DFT results

Within LDA, rhombohedral MgCdZn4S6 in R3m (+1% biaxial strain in the (11-20) plane) is found to have an atomic volume of 20.2 A^3/atom.

rhombohedral ordered Hf0.75Zr0.25Mo2 in R3m (-1.6% biaxial strain in the (0001) plane) was studied in PBEsol, where its a equals 5.222 Å, its unit-cell edge length c equals 26.43 Å, its crystal density equals 11.13 g/cm³, its ⟨d_NN⟩ equals 2.771 Å, its minimum distance from Hf to its nearest neighbors equals 3.064 Å and its maximum distance from Hf to its first-shell neighbors equals 3.306 Å.

CuGaSe2 in I-42d (on the lattice of CuGaS2) was studied in PBEsol+D3(BJ), where its computed energy gap equals 0.93 eV. As measured, unstrained CuGaSe2 (chalcopyrite, I-42d) has a band gap of 1.65 eV (298 K).

LaRhSi3 in I4mm (+3.6% shear strain between [100] and [001]) was studied in r2SCAN (remark: without LO-TO splitting), where its highest optical phonon frequency at Γ equals 365 cm^-1.

Within PBE, tetragonal Sr2ZrRuO6 in I4/m (-2.4% biaxial strain in the (100) plane) is found to have an atomic volume of 12.9 A^3/atom.

tetragonal Cu2MnSnS4 in I-4 was studied in RPBE, where its net magnetic moment μ equals 0.62 μB/atom. Experimentally, Cu2MnSnS4 (I-42m) has a saturation moment per atom of 0.5875 μB (in a saturating field, 1.4 K, vibrating-sample magnetometry).

Within CHGNet 0.3.0 (machine-learned potential), tetragonal ZrNbCN in P4/mmm (-0.5% uniaxial strain along [001]) is found to have a frequency of the lowest Γ-point optical mode (negative values denote imaginary frequencies) of -37.84 cm^-1.

Within PBEsol, Au4PdIn2Sn in Pmm2 (remark: doubtful: the k-mesh, or the interpolation on it, may be too coarse) is found to have a DOS near E_F (about ±0.2 eV) of 0.319 states/eV per atom.

Within PBE, rhombohedral perovskite CsGeCl3 is found to have an atomic volume of 33.6 A^3/atom.

Within PET-MAD-S 1.6 (machine-learned potential), orthorhombic NbW2Mo2 in Fmmm (+1% uniaxial strain along [100]) is found to have an atomic volume of 16.4 A^3/atom.

Within HSE06@PBE, trigonal InGa4AlN6 in P3m1 is found to have a computed energy gap of 2.02 eV.

Mn5CoSiAs3 in Cmc21 was studied in PBE, where its largest atomic spin magnetic moment equals 2.380 Bohr magnetons.

orthorhombic SrMgF4 in Cmc2_1 (+2% biaxial strain in the (001) plane) was studied in PBE0@PBE, where its computed E_g^dir equals 9.621 eV.

rhombohedral Pb3Ge7 in R3m was studied in AM05, where its computed energy gap equals 0.00 eV.

L10 FePd in P4/mmm was studied in MACE-MPA-0 (machine-learned potential), where its atomic volume equals 14.0 A^3/atom.

Within optB86b-vdW, trigonal Hf3S4Se2 in P-3m1 (P-3m1 order with 33% unlike pairs) is found to have an atomic volume of 23.0 A^3/atom.

Within PBE+D3, zinc-blende ZnS in F-43m (+3% biaxial strain in the (001) plane) is found to have an atomic volume of 20.0 A^3/atom. Experimentally, unstrained ZnS (F-43m) has a volume of 19.09 Å³/atom (diffraction).

trigonal Sn6S5Se in P-3m1 was studied in MACE-MPA-0 (machine-learned potential), where its bulk modulus equals 56 GPa.

Within PBEsol, a 2D form of InS (-1.5% biaxial strain in its plane) (remark: without LO-TO splitting) is found to have a highest optical phonon frequency at Γ of 301 cm^-1.

HfZrGe2O8 in Amm2 (on the lattice of HfZrTi2O8) was studied in PBE, where its conduction-band effective mass equals 0.23 m_e.

Within PBE+D4, cubic C in Fd-3m (-1.5% biaxial strain in the (001) plane) is found to have an atomic volume of 5.5 A^3/atom. As measured, unstrained C (Fd-3m) has a volume of 5.67 Å³/atom (293 K, diffraction).

Within PBEsol, LaScO3 in P63/mmc (+3% uniaxial strain along [0001], other dimensions held) is found to have an E(ε) − E(0) of 7.873 meV/atom and a uniaxial tensile stress (negative in compression) of 5.900 GPa.

A 2D form of Bi2Te2Se (-0.75% biaxial strain in its plane) was studied in PBE+rVV10L, where its conduction-band effective mass equals 0.09 m_e.

Within EAM (force field), B2 MgAu in Pm-3m (-3% biaxial strain in the (111) plane) is found to have a frequency of the lowest Γ-point optical mode (negative values denote imaginary frequencies) of 239.4 cm^-1.

Within r2SCAN, Ca4Cr6O13 in I-43m is found to have a largest atomic spin magnetic moment of 2.910 Bohr magnetons.

Within GFN1-xTB (tight binding), Si2GeSn in R3m (-1.2% biaxial strain in the (0001) plane) is found to have an E(ε) − E(0) of 3.366 meV/atom and a half-trace of the in-plane stress tensor (compression negative) of -1.725 GPa.

trigonal ordered WS1.25Se0.75 in P3m1 (-1% biaxial strain in the (0001) plane) was studied in PBE+D3(BJ), where its atomic volume equals 18.0 A^3/atom.

monoclinic ScGaAl2N4 in Pm (+3% biaxial strain in the (010) plane) was studied in PBEsol, where its maximum distance from Al to its first-shell neighbors equals 1.987 Å and its lattice strain perpendicular to the (010) planes equals -1.890 %.

A sheet of ZrTiSnS6 was studied in PBEsol, where its valence band maximum below the vacuum level equals 6.35 eV.

tetragonal Ba2PbSnO6 in P4/mmm was studied in PBEsol, where its atomic volume equals 14.8 A^3/atom.

Within PBE, rutile SnO2 in P42/mnm is found to have an atomic volume of 12.5 A^3/atom. As measured, SnO2 (P42/mnm) has a volume of 11.92 Å³/atom (diffraction).

Within rev-vdW-DF2, monoclinic ordered Sn0.5Ge0.5Te in P2_1/m is found to have a Te-site bond length averaged over the 3 nearest neighbours of 3.002 Å.